perovskite TiFeO3 (space group Pnma, #62) was studied in DFT (PBEsol) (remark: not the ground state), where its maximum site-projected spin moment equals 3.579 μB. When TiFeO3 (ilmenite, R-3) is measured, the ordered moment is 4 μB (for Fe).
Within r2SCAN+rVV10, MnBiTe3 (space group C2/m, #12) is found to have a maximum site-projected spin moment of 3.485 μB.
MnP-type FeAs (under biaxial strain of +3% in the (001) plane, other dimensions fixed) was studied in DFT (PBEsol), where its maximum site-projected spin moment equals 1.172 μB and its mean in-plane stress (negative in compression) equals 9.905 GPa. Experimentally, unstrained FeAs (MnP type, Pnma) has an ordered moment of 0.5 μB (for Fe, double helix magnetic order).
Within PBE+U, Mg3EuGe3 (space group Cmcm, #63) is found to have a maximum site-projected spin moment of 6.740 μB.
VCuI2F (space group C2/m, #12) (external pressure of 1.5 GPa) was studied in WC (remark: doubtful: differences from other cells or methods may come from unequal k-meshes, smearings or other settings), where its maximum site-projected spin moment equals 2.510 μB.
Cr23B2C4 (space group Imm2) was studied in DFT (PBE), where its maximum site-projected spin moment equals 0.000 μB.
Within HSE06 hybrid DFT, CsCl-type CoSi (space group Pm-3m, #221) is found to have a maximum site-projected spin moment of 1.034 μB.
Cd4Mn2O7 (space group Cmce, #64) was studied in r2SCAN meta-GGA, where its maximum site-projected spin moment equals 3.620 μB.
Within r2SCAN meta-GGA, La8Ni3MnO17 (space group C2, #5) is found to have a maximum site-projected spin moment of 3.060 μB.
CdMnTe2 (space group Cm, #8) ((001)-plane biaxial strain: +1.5%) was studied in PBEsol0, where its maximum site-projected spin moment equals 4.436 μB.
Within PBE+U, NaCoTi3O8 (space group Cm, #8) is found to have a maximum site-projected spin moment of 2.990 μB.
Within DFT (PBE), NiBr2 (space group P-3m1, #164) (external pressure of 3 GPa) is found to have a maximum site-projected spin moment of 1.370 μB. Experimentally, NiBr2 (R-3m) at ambient pressure has an ordered moment of 2 μB (for Ni).
NdGdV2O6 (space group P4/mmm, #123) was studied in HSE06 hybrid DFT, where its maximum site-projected spin moment equals 6.991 μB.
A sheet of CrGaS2Br2 was studied in HSE06 hybrid DFT, where its maximum site-projected spin moment equals 2.996 μB.
Within DFT (PBE), Na4IrO4 (space group I4/m, #87) ([110] axis strained uniaxially by -3.6%) is found to have a maximum site-projected spin moment of 1.617 μB, a strain energy per atom of 4.496 meV atom⁻¹ and a uniaxial stress σ (positive in tension) of -2.931 GPa.
RbV3P5O19 (space group P1, #1) was studied in PBE+U, where its maximum site-projected spin moment equals 1.030 μB.
Within PBE+U, AgNi2F7 (space group C2/c, #15) is found to have a maximum site-projected spin moment of 1.720 μB.
Rb5Ni2FeO6 (space group I-42d, #122) was studied in r2SCAN meta-GGA, where its maximum site-projected spin moment equals 3.780 μB.
Within r2SCAN meta-GGA, monoclinic CuF2 (space group P21/c) (-1.5% uniaxial strain along [001]) (remark: not the ground state) is found to have a maximum site-projected spin moment of 0.788 μB. Measurements on unstrained CuF2 (monoclinic distorted rutile, P21/c) find an ordered moment of 0.75 μB (for Cu, neutron powder diffraction).
Within LDA+U, CdCl2-type NiCl2 (under biaxial strain of -4.5% in the (0001) plane, other dimensions fixed) is found to have a maximum site-projected spin moment of 1.651 μB. When unstrained NiCl2 (CdCl2 type, R-3m) is measured, the ordered moment is 2.11 μB (for Ni).
Within DFT (PBE), MnCr2TiO6 (space group R3, #146) is found to have a maximum site-projected spin moment of 4.580 μB.
K3CoO3 (space group C2/m) was studied in PBE+U, where its maximum site-projected spin moment equals 2.920 μB.
Within DFT (PBEsol), NiO (space group P63/mmc, #194) is found to have a maximum site-projected spin moment of 1.240 μB. Experimentally, NiO (rock salt, Fm-3m) has an ordered moment of 2 μB (for Ni).
Within r2SCAN meta-GGA, Cs6NiCdO2 (space group P-6m2) (-1.5% biaxial strain in the (10-10) plane) is found to have a maximum site-projected spin moment of 1.021 μB.
CsFeGeO4 (space group P63) was studied in r2SCAN meta-GGA, where its maximum site-projected spin moment equals 4.030 μB.
Ba2Ni7F18 (space group P-1, #2) was studied in PBE+U, where its maximum site-projected spin moment equals 1.840 μB.
Sr3RuFeO7 (space group I4mm, #107) was studied in PBE+U, where its maximum site-projected spin moment equals 4.160 μB.
Within PBEsol+U, Mn2BiCl (space group P3m1, #156) (external pressure of 3 GPa) is found to have a maximum site-projected spin moment of 4.314 μB.
Within PBE+U, KMn3NbO9 (space group Pmn21) is found to have a maximum site-projected spin moment of 3.350 μB.
Within DFT (PBE), AgCuCr2Se4 (space group Cm, #8) is found to have a maximum site-projected spin moment of 2.736 μB.
Ba2GdBiO6 (space group Fm-3m) was studied in PBE+U, where its maximum site-projected spin moment equals 6.830 μB.
Within DFT (PBE), KRb3Ni2O4 (space group Amm2, #38) (under biaxial strain of +2.4% in the (001) plane, other dimensions fixed) is found to have a maximum site-projected spin moment of 1.183 μB, a strain energy per atom of 3.792 meV atom⁻¹ and a mean in-plane stress (negative in compression) of 1.031 GPa.